crystal & symmetry & system & experiment & theory & calculated bandgap energy [eV] \\
\hline
tetragonal CaTiO3 & I4/mcm & +1.5% uniaxial strain along [110] & unstrained CaTiO3 (Pnma): band gap 3.4 eV (single crystal) & CAM-B3LYP & 6.8 \\